Computed values

* Nb4AlC3 (P63/mmc), at 8 GPa: GGA-PBEsol relative volume change -3.199 %
* LiNbO3-type SnZnO₃ (R3c): MACE-MPA-0 (machine-learned potential) average volume per atom 11.7 Å³/atom
* GaScY₂Ba₄Se₁₀ (Cm): optB88-vdW (remark: doubtful: it includes the strain energy of another functional's geometry) E_form -2.01 eV/atom
* ordered Nb₁.₅Ta₁.₅Al (R32): PET-OMAD-S (machine-learned potential) elastic stiffness coefficient c44 70.99 GPa, Hill-averaged Poisson ratio 0.336, longitudinal sound velocity vl (polycrystalline) 4.639 km s⁻¹, transverse acoustic velocity vT in polycrystalline form 2.304 km s⁻¹, elastic Debye temperature θD 299.1 K
* half-Heusler LuNiSb (F-43m): r²SCAN harmonic mean of the directional hole effective masses 0.211 m₀ [observed: hole mass = 1.2 m_e (300 K, density-of-states mass)]
* Se (C2/m): GGA-PBEsol crystallographic density Dx 6.008 g cm⁻³, mean nearest-neighbour distance 2.660 Å, lattice constant a 6.719 Å, unit cell dimension b 3.796 Å, c-axis length 5.135 Å, lattice parameter β (conventional cell) 91.16 ° [observed: Se (granular): density = 4.8 g/cm³]
* SnPb3S4 (Pm-3m), on the lattice of SnPb3Se4: HSE calculated electronic band gap 0.30 eV
* Ga₂InN₃ (I4̄m2), [001] axis strained uniaxially by -1%: PET-OMat-S (machine-learned potential) average volume per atom 13.1 Å³/atom